{"compound": "FeCo5Al4", "space_group": "P4/mmm, #123", "system": "at a pressure of 5 GPa", "method": "GGA-PBEsol", "net magnetic moment μ [μB per atom]": 0.51}
{"compound": "Pb2CdI6", "space_group": "P-31m, #162", "method": "TASK", "hole effective mass m_h* harmonically averaged over directions [m_0]": 0.775}
{"compound": "Co4NiAg3", "space_group": "R-3m, #166", "method": "GGA-PBEsol", "mean atomic volume [Å³ per atom]": 12.9}
{"compound": "Sr2GaNbO6", "space_group": "I4/m, #87", "method": "mTASK", "remark": "doubtful", "effective mass of electrons [m_0]": 1.56}
{"compound": "MnCo7", "space_group": "Fm-3m, #225", "system": "at a pressure of 6 GPa", "method": "GGA-PBEsol", "mean atomic volume [Å³ per atom]": 10.1}
{"compound": "Cu2HgGeS2Se2", "space_group": "Fmm2, #42", "method": "PBEsol+D3(BJ)", "remark": "doubtful: the gap is so narrow that the bands may be crossed or inverted", "calculated band gap E_g [eV]": 0.09}
{"compound": "CoFe6", "space_group": "R-3m, #166", "system": "constrained to the CoCu6 lattice", "method": "vdW-DF2", "net magnetic moment μ [μB per atom]": 1.26}
{"compound": "Y2ScCu9", "space_group": "R-3m, #166", "method": "SevenNet-0 (machine-learned potential)", "c44 [GPa]": 21.77, "Poisson's ratio (Hill)": 0.388, "aggregate compressional wave velocity V_P [km s⁻¹]": 4.365, "isotropic aggregate V_S [km s⁻¹]": 1.867, "θ_D from the mean sound velocity [K]": 251.8}
{"compound": "CaOsPtSi2", "space_group": "I-4m2, #119", "method": "SevenNet-l3i5 (machine-learned potential)", "remark": "without LO-TO splitting", "highest phonon wavenumber at q = 0 (without LO–TO splitting) [cm-1]": 398}
{"compound": "Mg2Zn4Se5S", "space_group": "P1, #1", "method": "vdW-DF", "effective mass of electrons [m_0]": 0.15}
{"compound": "TiV3W8", "space_group": "P-4m2, #115", "method": "GGA-PBEsol", "ΔE_f [eV atom⁻¹]": 0.35}
{"compound": "SrPtCl6", "space_group": "R-3m", "method": "optB88-vdW", "remark": "doubtful", "hole effective mass m_h* harmonically averaged over directions [m_0]": 2.966}
{"compound": "PbSbNO2", "space_group": "P4/mmm, #123", "method": "LDA", "density of states N(E) averaged over approximately E_F ± 0.2 eV [states/eV per atom]": 0.103}
{"compound": "barium platinate", "space_group": "Cmcm, #63", "system": "constrained to the SrPtO3 lattice", "method": "HSE", "avg. NN distance r_NN [angstrom]": 2.111, "mean Ba-site bond distance (CN = 8) [angstrom]": 2.592}
{"compound": "NaLi2InF6", "space_group": "R3, #146", "method": "GGA-PBEsol", "mean atomic volume [Å³ per atom]": 11.7}
{"compound": "Fe3CoPd4", "space_group": "C2/m, #12", "method": "PBEsol+DMFT", "max. long-lived d moment (PM state) [μB]": 2.749, "maximum instantaneous local moment of a d shell [μB]": 2.904}
{"compound": "GaB3NP3", "space_group": "Pm, #6", "method": "GFN1-xTB (tight binding)", "density of states N(E) averaged over approximately E_F ± 0.2 eV [states/eV per atom]": 0.073}
{"compound": "Co3Cu7", "space_group": "Cm, #8", "system": "constrained to the Rh3Cu7 lattice", "method": "r²SCAN", "density of states N(E) averaged over approximately E_F ± 0.2 eV [states/eV per atom]": 0.547, "spin polarisation of the electronic states near the Fermi level [%]": -50.50, "highest spin moment of any atom [μB]": 1.937}
{"compound": "V2CSn", "space_group": "Ama2, #40", "method": "r²SCAN", "mean atomic volume [Å³ per atom]": 16.1}
{"compound": "BaZnSi", "space_group": "P63/mmc, #194", "system": "+2.4% (10-10) biaxial strain", "expt.": "unstrained BaZnSi (P63/mmc): a = 4.387, c = 9.683 Å (diffraction)", "method": "r²SCAN", "lattice constant c [angstrom]": 10.07, "density ρ [g/cm3]": 4.586, "avg. NN distance r_NN [angstrom]": 2.837, "shortest Si nearest-neighbour distance [angstrom]": 2.491, "longest Si bond length in the first coordination shell [angstrom]": 2.546, "perpendicular strain ε_⊥ along the (10-10) normal [%]": -1.171}
{"compound": "RbAsS3", "space_group": "Immm, #71", "method": "PET-MAD-S 1.6 (machine-learned potential)", "G_VRH [GPa]": 5.45, "polycrystalline Young's modulus (Hill) [GPa]": 14.14, "Poisson's ratio (Hill)": 0.296, "aggregate compressional wave velocity V_P [km s⁻¹]": 2.547, "isotropic aggregate V_S [km s⁻¹]": 1.370, "θ_D from the mean sound velocity [K]": 147.7}
{"compound": "SrTi2O4", "space_group": "Cmcm", "method": "GGA-PBEsol", "density of states N(E) averaged over approximately E_F ± 0.4 eV [states/eV per atom]": 0.429}
{"compound": "calcium silicon nitride", "space_group": "P4/nmm, #129", "method": "MACE-MPA-0 (machine-learned potential)", "remark": "without LO-TO splitting", "highest phonon wavenumber at q = 0 (without LO–TO splitting) [cm-1]": 884}
{"compound": "Co3AsO8", "space_group": "R-3m", "system": "at 20 GPa", "method": "GGA-PBEsol", "R(589 nm) [%]": 30.67, "refractive index n (λ = 589 nm)": 3.235, "absorption index k at 589 nm": 0.854, "refractive index n (λ = 193 nm)": 1.078, "absorption index k at 193 nm": 1.479}